Calculated properties

crystal; space group; system; functional; computed E_g^dir [eV]; experiment
Ti2PbSrO6; Pmm2; -2.25% equibiaxial strain in (010); PBE0; 4.064; -
KNbO3 (potassium metaniobate); Pm-3m; +2% equibiaxial strain in (001); DFT-r2SCAN; 2.534; -
demicheleite-(Cl) (BiSCl); Pnma; -; PBE0@PBE; 3.177; band gap 1.89 eV (SbSI type)
AlGa3N4; Cm; -; DFT-PBEsol; 2.271; AlGa3N4 (alloy, P63mc): band gap 3.95 eV (film, 106 nm, 300 K, spectroscopic ellipsometry)